Formula & Symmetry & Case & Method & Volume [Å³/atom] & experimental value \\
\hline
TiVSi$_{4}$ (titanium vanadium silicide) & P2$_{1}$/m & - & r²SCAN & 13.5 & - \\
cubic SrVO$_{3}$ & Pm$\bar{3}$m & - & PBEsol & 11.1 & volume = 11.35 Å³/atom (diffraction) \\
MgZnO$_{2}$ (magnesium zinc oxide) & P$\bar{4}$m2 & -0.75% equibiaxial strain in (001) & rigid-ion Morse (force field) & 11.8 & - \\
CrMoN2 & Pmm2 & - & r²SCAN+rVV10 & 9.1 & - \\